[HSE06] ordered In0.25Al0.75P0.75Sb0.25 [P3m1]: calculated direct band gap = 1.052 eV, directional harmonic mean hole mass ⟨1/mh*⟩⁻¹ = 0.280 m0, VRH shear modulus G = 39.91 GPa, Young's modulus (Voigt–Reuss–Hill average) = 101.4 GPa, second-order elastic constant C11 = 130.6 GPa, second-order elastic constant C12 = 48.70 GPa
[HSE06] ScAlN2 [P3m1]: calculated direct band gap = 4.437 eV
[MS-PBEl] MgLa2GeO6 [R-3]: calculated direct band gap = 4.956 eV
[LDA] hafnium vanadium iridium oxide Hf2VIrO8 [Cmm2], with the lattice vectors of Hf2NbIrO8: calculated direct band gap = 0.220 eV
[HSE06] ordered CdS0.5Se0.5 [P6_3mc]: calculated direct band gap = 1.689 eV
[HISS] ordered Mg0.25Hg0.25Zn0.5Te [P-4m2]: calculated direct band gap = 1.990 eV
[HSE06] ordered In0.2Al0.8N [Imm2], biaxially strained by -3% in the (001) plane, cell otherwise fixed: calculated direct band gap = 3.719 eV; vs experimental value: In0.2Al0.8N (alloy, P63mc): band gap = 4.24 eV (film, along c, 300 K, spectroscopic ellipsometry)
[HSE06] Zr2Te3SeCl4 [Cm], [100]–[010] shear strain: +4.5%: calculated direct band gap = 1.780 eV, energy difference ΔE with respect to the unstrained lattice = 4.651 meV per atom, σ_shear = 1.014 GPa
[HSE06] calcium indium phosphide CaIn2P2 [R-3m]: calculated direct band gap = 1.174 eV
[GAM] cesium oxide CsO [Cmce], uniaxial strain ε = +2.25% along [010]: calculated direct band gap = 1.333 eV
[r2SCAN+D3(BJ)] orthorhombic ZnGeN2 [Pna21]: calculated direct band gap = 2.296 eV; vs experimental value: band gap = 3.4 eV (vapor-liquid-solid grown, photoluminescence)
[B3LYP] ordered BiAl0.75Ga0.25O3 [P-1], with the lattice vectors of Y4Al3GaO12: calculated direct band gap = 4.469 eV
[HISS+SOC] ordered Cd0.4Zn0.6Se0.6Te0.4 [R3m], under biaxial strain of +0.5% in the (11-20) plane: calculated direct band gap = 0.909 eV, energy difference ΔE with respect to the unstrained lattice = 0.420 meV per atom, avg. in-plane stress (+ = tension) = 0.495 GPa
[HSE06] alpha-Al4SiC4, uniaxial strain ε = +0.75% along [11-20]: calculated direct band gap = 2.696 eV; vs experimental value: unstrained Al4SiC4 (hexagonal wurtzite-type Al4SiC4, P63mc): smallest direct gap = 3.2 eV (phase modulated spectroscopic ellipsometry)
[HSE06] Ca2Y2AgAuTe6 [Amm2], biaxially strained by +2% in the (001) plane, cell otherwise fixed: calculated direct band gap = 1.595 eV
[RS-DDH] Cs2AuBr [R3m], on the lattice of Cs2AuI: calculated direct band gap = 4.796 eV